First-principles data

[r²SCAN] ZrCuBe (P63/mmc): cell volume per atom = 14.7 Å³ per atom
[r²SCAN] MgTi4C2S (P-6m2): r2SCAN square-wire resistivity ρ (w = 8 nm, T = 300 K) = 27.0 μΩ-cm
[r²SCAN] Be2F8K3Na (P-3m1): electronic contribution to the dielectric constant = 1.89, minimum optical vibrational frequency = -11 cm⁻¹, highest zone-centre vibrational frequency including the LO shift = 983 cm⁻¹
[r²SCAN] LiLuTl6 (Fm-3m): volumetric mass density = 11.22 g/cm3, E_compound − E_competing phases = 49 meV per atom, E_coh = 2.42 eV atom⁻¹, Fermi-level density of states = 0.37 per eV per atom
[r²SCAN] Na2S4W (I-42m): volumetric mass density = 3.14 g/cm3, E_compound − E_competing phases = 25 meV per atom, E_coh = 4.10 eV atom⁻¹
[r²SCAN] K3Ca2Cu2 (P-6m2): cell volume per atom = 43.6 Å³ per atom
[r²SCAN] Rb3LuGe3O9 (Cmcm): cell volume per atom = 18.4 Å³ per atom
[PBEsol, at 300 K with vibrations] MgTl (R-3m): vibrationally corrected PBEsol equilibrium volume at 300 K = 24.70 Å³ per atom; vs experimental value: MgTl (Pm-3m): volume = 23.88 Å³/atom (diffraction)